DFT results

magnesium tungsten nitride (Mg3WN4) (Pm, no. 6) by r2SCAN meta-GGA -> V/N 12.9 Å^3/atom
TaV2C2 (R-3m) by r2SCAN meta-GGA -> ΔHf -0.59 eV atom⁻¹
BeAl2SiO6 (Pnma) by a fit to the RPA's screening (on r2SCAN's bands) -> inverse screening length μ 1.53 Å⁻¹
NH4Mo5S10·2NH3 (Pm, no. 6) by r2SCAN+rVV10 -> shear modulus 16 GPa, tensile modulus 41 GPa
beta-TeO2 (Pbca) by r2SCAN+D4 -> total magnetic moment per atom 0.00 μ_B/atom
InZnHgLiSe2S2 (P1, no. 1), (11-1) surface plane by r2SCAN+rVV10 -> surface formation energy 0.60 J m⁻²
calcium zirconium oxide (CaZr2O2) (R-3m, no. 166), (01-15) surface plane by r2SCAN meta-GGA -> work function Φ 2.38 eV
LuTe3 (P-1), (001) surface by r2SCAN+D4 -> surface formation energy 0.09 J m⁻²
scandium titanium tantalum nitride (Sc2Ti6TaN9) (P-31m, no. 162) by r2SCAN meta-GGA -> mass per unit volume 6.34 g/cm³, energy relative to competing phases 42 meV/atom, crystal binding energy relative to isolated atoms 6.76 eV atom⁻¹, DOS(EF) 0.39 per eV per atom
titanium vanadium oxide (Ti3VO6) (Pc, no. 7) by r2SCAN meta-GGA -> V/N 10.3 Å^3/atom
Ba6Cm2Mo3O18 (P-1, no. 2) by r2SCAN+U -> V/N 15.7 Å^3/atom
sodium protactinium phosphide (NaPa3P4) (R-3m, no. 166) by r2SCAN meta-GGA -> mass per unit volume 7.54 g/cm³, energy relative to competing phases 14 meV/atom, crystal binding energy relative to isolated atoms 5.44 eV atom⁻¹, DOS(EF) 0.71 per eV per atom
ZrNi4Sn (F-43m), (100) surface by r2SCAN meta-GGA -> work function Φ 3.82 eV
intermetallic Hf2MnHg2 (I4/mmm, no. 139) by r2SCAN meta-GGA -> calculated band gap Eg 0.00 eV
vanadium(IV) oxide (P-1, no. 2) by r2SCAN+U -> K0 168 GPa [measured: VO2 (monoclinic M1, P21/c): bulk modulus 194 GPa (single crystal, 300 K, single-crystal XRD equation of state)]
Y2CuPaO6 (R-3m) by the study of doping limits (r2SCAN, against HSE06's band edges) -> p-type pinning energy relative to the VBM 0.53 eV, n-type dopability limit below the conduction-band minimum (CBM) 2.30 eV